formula & space group & system & measured & functional & remark & computed bandgap [eV] \\
\hline
sodium chloride & - & -1.5% strain applied along the [111] axis & unstrained NaCl (Fm-3m): band gap 8.97 eV & HSE06@PBE & - & 6.47 \\
silver niobate & P4/mbm & (001)-plane biaxial strain: +2% & unstrained AgNbO3 (perovskite): band gap 2.8 eV & PBEsol & - & 0.93 \\
Ba3HfO5 & I4/mcm & - & - & HSEsol & - & 3.83 \\
Zn5S2Se2Te & I-4m2 & - & - & PBE & - & 1.01 \\
ordered In0.25Ga0.5Al0.25As & R3m & -1% strain applied along the [0001] axis & - & PBE & doubtful: the gap is so narrow that the bands may be crossed or inverted & 0.10 \\
thenardite (sodium sulfate) & - & - & - & HSE06@PBE & - & 7.35 \\
PbGe3Se4 & Cm & (010)-plane biaxial strain: -1% & - & PBEsol & doubtful: the gap is so narrow that the bands may be crossed or inverted & 0.09 \\
Mo2S3Se & Pm & - & Mo2S3Se (alloy, P63/mmc): optical gap 1.79 eV (1 layer, photoluminescence) & LDA & - & 0.66 \\
YNbO4 & P21 & at 1.5 GPa & YNbO4 (monoclinic fergusonite, C2/c) at ambient pressure: band gap 4.55 eV (powder, UV-vis diffuse reflectance) & PBEsol & - & 2.53 \\
δ2-molybdenum mononitride & - & (0001)-plane biaxial strain: -0.5% & unstrained MoN (P63mc): band gap 0 eV (a metal, no gap) & PBEsol & - & 0.00 \\
magnesium dititanate & Cmcm & keeping the MgZr2O5 lattice & unstrained MgTi2O5 (Cmcm): band gap 3.6 eV (298 K) & PBE & - & 2.44 \\
LaYAl2O6 & R32 & +2.4% biaxial strain in the (0001) plane, other dimensions held & - & HSE06@PBE & - & 6.74 \\
KNaSe & P4/nmm & keeping the NaAgSe lattice & - & PBEsol0 & - & 4.51 \\
WPt & P4/nmm & - & - & LDA & - & 0.00 \\
Zr2HfO6 & Immm & - & - & PBE0@PBE & - & 6.17 \\
ordered ZnTe0.25Se0.25S0.5 & Cm & - & - & HSE06 & - & 1.96 \\
In4AlGa3N7As & Pm & - & - & LDA & - & 0.00 \\
MgMn4S6 & R-3 & (0001)-plane biaxial strain: -3.6% & - & WC & - & 0.00 \\
YBiO4 & I41/amd & - & - & HSE06@PBE & - & 2.34 \\
Ca5Ga2As6 & Pbam & P = 2 GPa & - & revTPSS & - & 0.16 \\
Ga2PAs & Cm & -1% biaxial strain in the (100) plane & unstrained GaP0.5As0.5 (alloy, F-43m): band gap 2.05 eV & GW (G0W0@PBE) & - & 1.84 \\
WSnS3Te & P3m1 & - & - & MS2 & - & 0.00 \\
Al3InP4 & P-43m & P-43m order & - & HSE06 & - & 2.46 \\
titanium orthosilicate & Cmmm & keeping the SnSiO4 lattice & - & mBJ & - & 2.17 \\
PbCdSeTe & P3m1 & - & - & PBEsol & - & 0.50 \\
ordered ZnS0.5Se0.5 & P-4m2 & - & - & GW (G0W0@PBE) & - & 2.43 \\
Lu2FeAl3 & R-3m & - & - & PBE & - & 0.00 \\
SbVAs2F2 & P-6m2 & (0001)-plane biaxial strain: -1.5% & - & LDA & - & 0.00 \\
wurtzite beryllium selenide & - & (0001)-plane biaxial strain: -3% & unstrained BeSe (F-43m): band gap 4.2 eV & PBE & - & 2.79 \\
H2FeO2 & - & sheet & - & r2SCAN+rVV10 & doubtful: the gap is so narrow that the bands may be crossed or inverted & 0.14 \\
GeC3O8 & C2 & (001)-plane biaxial strain: +1.5% & - & HSE06@PBE & - & 6.49 \\
sodium bismuth sulfide & R-3m & P = 4.5 GPa & NaBiS2 (alloy, Fm-3m): band gap 1.4 eV (nanostructure, optical absorption) & GW (G0W0@PBE) & - & 2.13 \\